First-principles data

* Co2GaHf2 (P4/mbm): PBE lattice constant a 6.900 Å, lattice constant c 3.296 Å
* C6MoTi5 (C2/m): GFN1-xTB (tight binding) shear modulus (Hill average) 136.9 GPa, Young's modulus (Hill average) 348.0 GPa, Poisson's ratio (Hill average) 0.271, longitudinal speed of sound in a polycrystal 8.718 km/s, transverse speed of sound in a polycrystal 4.888 km/s, elastic Debye temperature 755.9 K
* Cd6Se5Te (P3m1): Stillinger-Weber (force field) bulk modulus 51 GPa
* Co3Ru3Ta2 (Pmmm): PET-OMat-S (machine-learned potential) volume 13.5 Å³/atom
* ordered WS0.75Se1.25 (Cm), Cm site ordering, fraction of unlike pairs = 50%: PBE0@PBE calculated band gap 2.04 eV
* cubic O3PbTi, relaxed from Pm-3m: PBEsol (remark: doubtful: it includes the strain energy of another functional's geometry) energy relative to the P4mm structure 12.45 meV/atom
* Al3Cu3Ni2 (P4mm): PBEsol volume 12.2 Å³/atom
* filled skutterudite Fe4Sb12Sr: PET-OMat-S (machine-learned potential) volume 22.9 Å³/atom
* 4H-CSi, starting from P63mc structure 1: HSE06@PBE calculated smallest direct gap 4.399 eV; vs measured: CSi (3C, F-43m): smallest direct gap = 6.0 eV (298 K)
* AgInS2 (P3m1): PBE+D3(BJ) density of states at the Fermi level 0.206 states/eV per atom, mean Fermi velocity 2.140 10⁵ m/s
* ordered W0.5Mo0.5Se2 (P-6m2): GW (G0W0@LDA) (remark: doubtful) calculated smallest direct gap 1.788 eV; vs measured: W0.5Mo0.5Se2 (alloy, P63/mmc): smallest direct gap = 1.56 eV (optical absorption at room temperature)
* Cu3Sn (P63/mmc), +1.5% [1-100] uniaxial strain: r2SCAN lattice constant a 5.586 Å, density 9.099 g/cm³, mean distance to the nearest neighbour 2.609 Å, shortest distance from Sn to its first shell of neighbours 2.720 Å, longest distance from Sn to its first shell of neighbours 2.795 Å, mean transverse strain -0.570 %; vs measured: unstrained Cu3Sn (phase not stated): density = 8.9 g/cm³ (298 K)